{"compound": "RbCO2F", "space_group": "P21/m", "method": "r2SCAN", "volume [Å³ per atom]": 18}
{"compound": "MgZr3N4", "space_group": "I4/mmm", "method": "PBEsol", "volume [Å³ per atom]": 11}
{"compound": "Mn3WO6", "space_group": "R3", "method": "r2SCAN+U", "volume [Å³ per atom]": 12, "experiment": "Mn3WO6 (R-3): volume = 11.96 Å³/atom (diffraction)"}
{"compound": "AuInO2", "space_group": "R-3m", "method": "r2SCAN", "volume [Å³ per atom]": 15}
{"compound": "Y3Ni7Ge4", "space_group": "C2/m", "method": "r2SCAN", "volume [Å³ per atom]": 15}
{"compound": "Tl3Cu3Ta2S8", "space_group": "C2", "method": "r2SCAN", "volume [Å³ per atom]": 25}
{"compound": "SrIn", "space_group": "Cmcm", "method": "r2SCAN", "volume [Å³ per atom]": 35}
{"compound": "Co10GaB3", "space_group": "Fm-3m", "method": "r2SCAN", "volume [Å³ per atom]": 10}
{"compound": "Ni3Ir", "space_group": "I4/mmm", "method": "r2SCAN", "volume [Å³ per atom]": 12}
{"compound": "Zr5Ge2Sb2", "space_group": "Cmce", "method": "r2SCAN+rVV10", "volume [Å³ per atom]": 21}
{"compound": "MgBeSn2P4", "space_group": "I-4", "method": "r2SCAN", "volume [Å³ per atom]": 22}
{"compound": "Sc2TeS2", "space_group": "Immm", "method": "HSE06", "volume [Å³ per atom]": 25}
{"compound": "RbPO3", "space_group": "P21/c", "method": "r2SCAN", "volume [Å³ per atom]": 17, "experiment": "volume = 16.50 Å³/atom (diffraction)"}
{"compound": "vanadia (V2O5)", "space_group": "Cmcm", "method": "r2SCAN+U", "volume [Å³ per atom]": 15, "experiment": "V2O5 (Pmmn): volume = 12.80 Å³/atom (292 K, diffraction)"}
{"compound": "Bi3Ta13O36", "space_group": "P1", "method": "r2SCAN", "volume [Å³ per atom]": 13}
{"compound": "iridium dioxide (IrO2)", "space_group": "Pa-3", "method": "r2SCAN", "volume [Å³ per atom]": 10, "experiment": "IrO2 (P42/mnm): volume = 10.68 Å³/atom (diffraction)"}
{"compound": "Mg2ZrIr3", "space_group": "P-3m1", "method": "r2SCAN", "volume [Å³ per atom]": 16}
{"compound": "Zn2TeO5", "space_group": "C2/c", "method": "HSE06+D3", "volume [Å³ per atom]": 11}
{"compound": "Lu16Cu15MoO48", "space_group": "P-1", "method": "r2SCAN+U", "volume [Å³ per atom]": 11}
{"compound": "Li3TaO4", "space_group": "P2/c", "method": "r2SCAN+rVV10", "volume [Å³ per atom]": 9, "experiment": "Li3TaO4 (C2/c): volume = 9.43 Å³/atom (293 K, diffraction)"}
{"compound": "CuGa15Bi8P8", "space_group": "C2", "method": "r2SCAN+rVV10", "volume [Å³ per atom]": 25}
{"compound": "Zr5Hg3", "space_group": "I4/mcm", "method": "r2SCAN", "volume [Å³ per atom]": 22}
{"compound": "NaSmO2", "space_group": "R-3m", "method": "r2SCAN", "volume [Å³ per atom]": 15}
{"compound": "Ti3NbAl2", "space_group": "P-3m1", "method": "r2SCAN", "volume [Å³ per atom]": 17}
{"compound": "Mn2Co3Al", "space_group": "Cmmm", "method": "r2SCAN", "volume [Å³ per atom]": 11}
{"compound": "Mg2HfO4", "space_group": "C2/m", "method": "r2SCAN", "volume [Å³ per atom]": 13}
{"compound": "La2Ir3Al", "space_group": "R-3m", "method": "r2SCAN", "volume [Å³ per atom]": 19}
{"compound": "Sr4Ni3O9", "space_group": "P321", "method": "r2SCAN", "volume [Å³ per atom]": 12}
{"compound": "double perovskite Ba2ZnMoO6", "method": "r2SCAN", "volume [Å³ per atom]": 13}
{"compound": "CeBi3Se6", "space_group": "P2_1/m", "method": "r2SCAN+rVV10", "volume [Å³ per atom]": 28}
{"compound": "AgHg2AlS4", "space_group": "I-42m", "method": "r2SCAN", "volume [Å³ per atom]": 24}
{"compound": "GaHf3N4", "space_group": "Pm-3m", "method": "r2SCAN+rVV10", "volume [Å³ per atom]": 11}